{"compound": "TaCo2Al", "space_group": "P4/mmm, #123", "method": "SevenNet-0 (machine-learned potential)", "formation energy [eV/atom]": -0.41}
{"compound": "NaNCO", "space_group": "R3m, #160", "method": "revPBE", "formation energy [eV/atom]": -0.94, "experiment": "formation enthalpy = -405 kJ/mol (298.15 K, critically evaluated thermochemical data)"}
{"compound": "NbAl2Ir", "space_group": "P4/mmm, #123", "method": "DFT (PBEsol)", "formation energy [eV/atom]": -0.50}
{"compound": "Ga2AlP2N", "space_group": "I-4m2", "method": "DFT-LDA", "formation energy [eV/atom]": -0.38}
{"compound": "LuIn3", "space_group": "Pm-3m, #221", "method": "PET-OMAD-S (machine-learned potential)", "formation energy [eV/atom]": -0.37}
{"compound": "HgZnS2", "space_group": "P3m1", "method": "DFT (PBE)", "formation energy [eV/atom]": -0.47}
{"compound": "YGa6", "space_group": "Pm-3m, #221", "method": "DFT (PBE)", "formation energy [eV/atom]": 0.45}
{"compound": "ScYAl2N4", "space_group": "R3m, #160", "method": "PET-MAD-S 1.6 (machine-learned potential)", "formation energy [eV/atom]": -1.61}
{"compound": "Cu3Al2InO6", "space_group": "C2/m, #12", "method": "DFT (PBE)", "remark": "doubtful: it includes the strain energy of another functional's geometry", "formation energy [eV/atom]": -1.67}
{"compound": "Zr2MoN", "space_group": "P63/mmc", "method": "DFT-LDA", "remark": "doubtful: it includes the strain energy of another functional's geometry", "formation energy [eV/atom]": -0.84}
{"compound": "CaCuN", "space_group": "P63/mmc, #194", "method": "PET-MAD-S 1.6 (machine-learned potential)", "formation energy [eV/atom]": -0.33}
{"compound": "InAl2N2Sb", "space_group": "I-4m2, #119", "method": "DFT (PBEsol)", "formation energy [eV/atom]": -0.23}
{"compound": "GaAl2PAs2", "space_group": "P3m1, #156", "method": "PET-OMAD-S (machine-learned potential)", "formation energy [eV/atom]": -0.43}
{"compound": "magnesium metagermanate", "space_group": "R-3c, #167", "method": "PBE+D3(BJ)", "remark": "doubtful: it includes the strain energy of another functional's geometry", "formation energy [eV/atom]": -1.99, "experiment": "MgGeO3 (phase not stated): formation enthalpy = -1208.3 kJ/mol (298 K)"}
{"compound": "ZrTaC2", "space_group": "P4/mmm, #123", "method": "DFT (PBEsol)", "formation energy [eV/atom]": -0.81}
{"compound": "TaSiC2", "space_group": "P-4m2, #115", "method": "DFT (PBEsol)", "formation energy [eV/atom]": 0.21}